Simulation summary

| Formula | Space group | Case | Method | Remark | Calculated band-gap energy [eV] | measured |
|---|---|---|---|---|---|---|
| ScHfN2 | #123 | - | r2SCAN | - | 0.00 | - |
| Nb2Mn3Ni | #194 | - | r2SCAN | - | 0.00 | - |
| SrY4GeTe5 | #12 | - | HSE06 | - | 0.62 | - |
| CdTi2O5 | #63 | - | HSE06 | - | 4.23 | - |
| Hf4CN | Cmmm | - | r²SCAN+rVV10 | - | 0.00 | - |
| Bi2O2S | #139 | - | DD-r²SCANH with spin-orbit coupling | - | 1.41 | - |
| La3BiO6 | #148 | spin-paired calculation | r2SCAN | - | 3.12 | - |
| 2H-BaNiO3 | #194 | - | HSE06 | - | 3.25 | - |
| KSbP2S6 | #4 | - | HSE06 | - | 3.17 | band gap = 2.9 eV (powder, 295 K, UV-vis diffuse reflectance) |
| Cu3Sn | #63 | - | r2SCAN | - | 0.00 | Cu3Sn (phase not stated): band gap = 0 eV (a metal, no gap) |
| Cs2AgNbS4 | #70 | - | HSEsol | - | 3.18 | - |
| tetragonal Ru2Ge3 | - | - | HSE06 | - | 0.78 | band gap = 0.34 eV (tetragonal (high-temperature), high-temperature phase, from resistivity, resistivity vs temperature) |
| Sr2Nb5O9 | P4/mmm | - | r²SCANh | - | 0.00 | - |
| Sc5Si6 | #65 | - | r2SCAN | - | 0.00 | - |
| ordered Hg0.5Zn0.5S | #115 | - | HSE06 | - | 1.57 | - |
| Ba4As3 | #220 | - | r²SCAN+rVV10 | - | 0.00 | - |
| Zn4BeS5 | I-4 | - | DD-RSH-CAM with spin-orbit coupling | - | 4.52 | - |
| Al4SnSb2Te | I-42m | - | HSE06+D3 | - | 1.58 | - |
| PrMoN2 | Pnma | - | HSE06 | 4f levels left out | 0.00 | - |
| WOsB2 | #38 | - | r2SCAN | - | 0.00 | - |
| Ir3Pt | #166 | - | vdW-DF3-opt2 | - | 0.00 | - |
| BiSc3Te2 | Cmcm | - | r²SCAN+rVV10 | - | 0.00 | - |
| Pd5Cd3 | #139 | - | r²SCAN+rVV10 | - | 0.00 | - |
| In4Se3S | R3m | - | HSE06 | - | 1.26 | - |